DFT (PBE) gives Ge1 I2 (P42/mnm) (lattice parameters set to SnI2 values) a bulk elastic modulus of 6 GPa.
PBE+D3(BJ) predicts that CuPt-ordered Ga0.5Al0.5As has a V/N of 23 Å^3/atom.
MACE-MPA-0 (machine-learned potential) predicts that Cu2 O1 (Pn-3m) has a lowest q = 0 optical phonon frequency ν_opt (minus sign if imaginary) of 56.96 cm^-1.
DFT (PBEsol) gives Al4 Hg1 Ni1 (R-3m) (under biaxial strain of -3% in the (0001) plane) a V/N of 17 Å^3/atom.
GW (G₀W₀@LDA) gives LiAlCl4 (P-4m2) a calculated lowest direct band-gap energy E_dir of 3.636 eV.
PET-MAD-S 1.6 (machine-learned potential) gives Sc4AlN5 (Immm) (+0.8% biaxial strain in the (010) plane) a V/N of 11 Å^3/atom.
GW (G₀W₀@PBE) predicts that zinc-blende AlN (uniaxial strain ∥ [111]: +1.5%, transverse dimensions constant) has a calculated electronic band gap of 4.6 eV. In experiments on unstrained AlN (zincblende, F-43m), the band gap is 5.34 eV.
MACE-MPA-0 (machine-learned potential) gives Au9 In1 Sb1 Sn1 (P4mm) an elastic modulus C11 of 111.8 GPa, an elastic modulus C12 of 97.45 GPa, an elastic modulus C13 of 95.82 GPa, an elastic modulus C33 of 107.2 GPa and an elastic modulus C44 of -0.40 GPa.
HSE06@PBE gives PbFCl-type PbFBr (lattice parameters set to PbFCl values) a calculated electronic band gap of 3.4 eV.
DFT (PBEsol) gives ordered Sn0.25Si0.25Ge0.5 (P-4m2) an a-axis lattice constant of 4.105 Å, a cell parameter along the c axis of 5.846 Å, a crystallographic density D_x of 4.924 g/cm^3 and an avg. NN distance r_NN of 2.481 Å.
DFT (PBE) gives AlCu (Pmmn) (+1.2% biaxial strain in the (010) plane) a first-shell Al bond distance (max.) of 2.911 Å and a relative change in the (010) interplanar spacing of -1.256 %.
DFT (PBEsol) predicts that Ti2InC (P63/mmc) (-0.75% biaxial strain in the (11-20) plane) has an a-axis lattice constant of 3.094 Å, a cell parameter along the c axis of 13.93 Å, a crystallographic density D_x of 6.370 g/cm^3, an avg. NN distance r_NN of 2.316 Å, a shortest C–neighbor distance in the first coordination shell of 2.096 Å and a first-shell C bond distance (max.) of 2.106 Å. As measured, unstrained Ti2InC (P63/mmc) has a = 3.134, c = 14.077 Å (polycrystal, X-ray diffraction) and a density of 6.2 g/cm³ (theoretical density from lattice parameters).
PBE+U gives Gd12 Ni6 Pb1 (Im-3) a largest local spin magnetic moment μ_spin of 6.980 μ_B.
RPBE gives a sheet of ordered W0.5Mo0.5O3 (remark: doubtful) an E_vac − E_F of 7.7 eV.
DFT-LDA predicts that As1 In6 P5 (C222) (under biaxial strain of -0.8% in the (001) plane) has an energy difference ΔE with respect to the unstrained lattice of 0.937 meV/atom and a mean in-plane normal stress in the tension-positive convention of -0.746 GPa.
GW (G₀W₀@PBE) predicts that zinc-blende CdTe has a calculated lowest direct band-gap energy E_dir of 1.187 eV. Experimentally, CdTe (F-43m) has a band gap of 1.5 eV (bulk).
DFT (PBE) gives O2 Sn1 Zn1 (P-4m2) a D(E) averaged from about 0.2 eV below to about 0.2 eV above E_F of 0.036 states/eV per atom.
DFT (PBEsol) predicts that beta-AgAlO2 (under biaxial strain of +1.2% in the (010) plane) has a V/N of 13 Å^3/atom. Experiment gives unstrained AgAlO2 (Pna21) a volume of 12.73 Å³/atom (diffraction).
DFT (PBEsol) predicts that gray antimony (Sb) has a lowest q = 0 optical phonon frequency ν_opt (minus sign if imaginary) of 88.84 cm^-1.
PBE+D3(BJ) predicts that Bi1 Sb1 Se2 Te1 (R3m) has a bulk elastic modulus of 40 GPa. Measurements on Bi1 Sb1 Se2 Te1 (alloy, R-3m) find a bulk modulus of 46.5 GPa (high-pressure X-ray diffraction).
DFT (PBE) gives Br2 Cs1 Hg1 I1 (P4/mmm) a lowest q = 0 optical phonon frequency ν_opt (minus sign if imaginary) of 13.61 cm^-1.
DFT-LDA predicts that TiMoS4 (P-6m2) (on the lattice of ZrMoS4) (remark: doubtful) has a D(E) averaged from about 0.2 eV below to about 0.2 eV above E_F of 0.257 states/eV per atom.
DFT (PBE) gives C5 Si3 (P3m1) (at 2 GPa) an a-axis lattice constant of 2.651 Å, a cell parameter along the c axis of 12.01 Å, a crystallographic density D_x of 3.279 g/cm^3 and an avg. NN distance r_NN of 1.740 Å.
WC gives a sheet of VS2 (on the lattice of TaS2) a magnetization M of 0.3 μB per atom.